r2SCAN+rVV10 run on YHgSTe in R-3m finished: density = 6.688 g/cm³, mean distance to the nearest neighbour = 2.901 Å, lattice constant a = 4.422 Å, lattice constant c = 39.52 Å, mean distance from the Hg site to its 4 nearest neighbours = 3.145 Å
TPSS run on Sn4PbHgSe6 in C2/m finished: density of states within about 0.4 eV of the Fermi level = 0.219 states/eV per atom
revTPSS run on Sb2S2Se in Immm (remark: doubtful: it includes the strain energy of another functional's geometry) finished: formation energy = -0.20 eV per atom
HSE06 hybrid DFT run on PtB in R-3m finished: density of states within about 0.2 eV of the Fermi level = 0.125 states/eV per atom
PBEsol+D3(BJ) run on BaIn2O4 in I4/mmm finished: electron effective mass = 0.23 electron masses
HSE06 hybrid DFT run on RuCo3Ge3Si in R3 (remark: doubtful: it includes the strain energy of another functional's geometry) finished: formation energy = -0.27 eV per atom
PET-OMAD-S (machine-learned potential) run on YCo in Cmcm, uniaxial strain ∥ [100]: -2% finished: volume = 19.1 Å³ per atom
HSE06 hybrid DFT run on Ba2LaTaO6 in P21/c, under biaxial strain of +2.4% in the (010) plane, other dimensions fixed finished: calculated band gap = 5.01 eV
r2SCAN meta-GGA run on In2Tl2Al3As7 in R3m finished: density = 5.555 g/cm³, mean distance to the nearest neighbour = 2.549 Å, lattice constant a = 4.210 Å, lattice constant c = 72.67 Å, mean distance from the As site to its 4 nearest neighbours = 2.586 Å
HSE06 hybrid DFT run on TiSn3O8 in Immm, under biaxial strain of +2% in the (001) plane, other dimensions fixed finished: calculated band gap = 3.40 eV
DFT-LDA run on B2NSb, sheet, +2.25% biaxial strain in its plane finished: calculated smallest direct gap = 0.172 eV
HSE06 hybrid DFT run on Ca3NiO4 in R-3c finished: calculated band gap = 3.46 eV
BEEF-vdW run on InGaS3 in R3m finished: volume = 22.5 Å³ per atom
Hartree-Fock run on ordered PdTe0.5Se0.5S in P1, 56% unlike-species pairs, P1 ordering (remark: doubtful: it includes the strain energy of another functional's geometry) finished: energy relative to the P21 order = 11.50 meV/atom
HSE06 hybrid DFT run on ordered In0.5Ga0.375Al0.125As in P-4m2, fixed In4Ga3AlSb8 cell finished: calculated band gap = 0.00 eV
HSE06 hybrid DFT run on RhPdO2 in R-3m, uniaxially strained by -2.4% along [0001], zero transverse strain finished: density of states within about 0.2 eV of the Fermi level = 0.086 states/eV per atom
HSE06 hybrid DFT run on Hf6Sn2As in P-62m finished: formation energy = -0.61 eV per atom
r2SCAN meta-GGA run on Sc3BiS2 in Immm finished: volume = 20.9 Å³ per atom
mBEEF run on CaSnS2 in R-3m (remark: doubtful: it includes the strain energy of another functional's geometry) finished: energy relative to the P4/mmm order = 48.07 meV/atom
BEEF-vdW run on NbRh3 in P63/mmc finished: volume = 14.9 Å³ per atom; vs experiment: NbRh3 (Pm-3m): volume = 14.34 Å³/atom (diffraction)
PBEsol+D3 run on P4SeO7 in P-1, at 8 GPa finished: calculated band gap = 2.68 eV
r2SCAN meta-GGA run on LaZnSbS in R-3m finished: lattice constant a = 4.605 Å, lattice constant c = 35.27 Å, density = 5.509 g/cm³, mean distance to the nearest neighbour = 2.772 Å
r2SCAN meta-GGA run on MnPtCoSn in F-43m finished: volume = 15.4 Å³ per atom
DD-RSH-CAM run on HgF2 in P42/mnm finished: calculated band gap = 4.70 eV